Simulation summary

YPtP (P-6m2)
functional: vdW-DF3-opt1
volume: 18.7 Å³ per atom

Rh2In2Sn (P-3m1)
functional: vdW-DF3-opt1
volume: 19.0 Å³ per atom

Bi2Te2ICl (P3m1)
functional: PET-MAD-S 1.6+D3(BJ) (machine-learned potential)
volume: 35.3 Å³ per atom

SnNi2SeS2 (C2/m)
functional: PBEsol
volume: 17.0 Å³ per atom

Ca2AuO2I (R-3m), biaxially strained by -0.75% in the (10-10) plane
functional: r2SCAN
volume: 21.4 Å³ per atom

LaFCl2 (P63/mmc), biaxially strained by -0.8% in the (0001) plane
functional: r2SCAN+D3(BJ)
volume: 23.6 Å³ per atom

ZnSnGePAs (P1)
functional: HSE06
volume: 22.0 Å³ per atom

SnTi3C2Se2 (P3m1), at 4 GPa
functional: SevenNet-0 (machine-learned potential)
volume: 14.8 Å³ per atom

LaAu2Cd2 (I4/mmm)
functional: r2SCAN
volume: 23.5 Å³ per atom

TiNbCo6 (Fm-3m)
functional: PBEsol
volume: 11.2 Å³ per atom

Sr2Ti2Sb2OF2 (I4/mmm), biaxially strained by +0.75% in the (001) plane
functional: PBEsol
volume: 19.2 Å³ per atom

copper indium diselenide (CuInSe2) (R-3m)
functional: r2SCAN
volume: 20.2 Å³ per atom
measured: CuInSe2 (I-42d): volume = 24.30 Å³/atom (293 K, diffraction)

PtAuIn3 (P2/m)
functional: MACE-MPA-0 (machine-learned potential)
volume: 21.9 Å³ per atom

Pb2STe (Cmmm)
functional: PBEsol
remark: doubtful: it relaxed to a cell whose proportions differ from the given one's by over 8%
volume: 29.4 Å³ per atom

C9H8BrNO2 (P-1), at 8 GPa
functional: r2SCAN+D3(BJ)
volume: 7.9 Å³ per atom
measured: C9H8BrNO2 (P-1) at ambient pressure: volume = 11.08 Å³/atom (296 K, diffraction)

YGa3N4 (Pmm2)
functional: MS-B86bl
volume: 13.0 Å³ per atom

TiGeO4 (C2/m), C2/m ordered phase, 75% dissimilar pairs
functional: MACE-MPA-0 (machine-learned potential)
volume: 11.4 Å³ per atom

Hg7S2Te5 (R3m), P = 2 GPa
functional: PBEsol
volume: 30.6 Å³ per atom

NbWMo6 (P4/mmm)
functional: PET-OMat-S (machine-learned potential)
volume: 16.1 Å³ per atom

Cu2HgSiSe2Te2 (C2)
functional: PET-MAD-S 1.6 (machine-learned potential)
volume: 25.4 Å³ per atom

ordered Mg0.25Hg0.75Se (C2/m)
functional: HSE06
volume: 24.7 Å³ per atom

CrMnF6 (R-3)
functional: PBEsol
volume: 12.0 Å³ per atom

ordered Al0.5Ga0.5SbO4 (Cm)
functional: r2SCAN
volume: 12.1 Å³ per atom

C18H10Se2 (P21/c)
functional: rVV10
volume: 10.7 Å³ per atom

Hf3Cu (Pm-3m)
functional: PBEsol
volume: 18.8 Å³ per atom

V5Cr3 (P4/mmm), uniaxial [110] strain of +1%
functional: r2SCAN
volume: 12.4 Å³ per atom

Ga3AlN2As2 (Pm)
functional: PBEsol
volume: 16.4 Å³ per atom

Co3Pt2Pd2Ni (P-4m2)
functional: MACE-MPA-0 (machine-learned potential)
volume: 13.4 Å³ per atom

Ta2Sn3S3Se7 (P3m1)
functional: rev-vdW-DF2
volume: 23.6 Å³ per atom

CH3N3O2Se (P-1), biaxially strained by +0.8% in the (010) plane
functional: HSE06+D3
volume: 12.2 Å³ per atom

Rh4Pt6NiRu (P-1)
functional: PET-OMat-S (machine-learned potential)
volume: 14.6 Å³ per atom

C6H14Fe2N4O4Se2 (P-1)
functional: r2SCAN+rVV10
volume: 10.6 Å³ per atom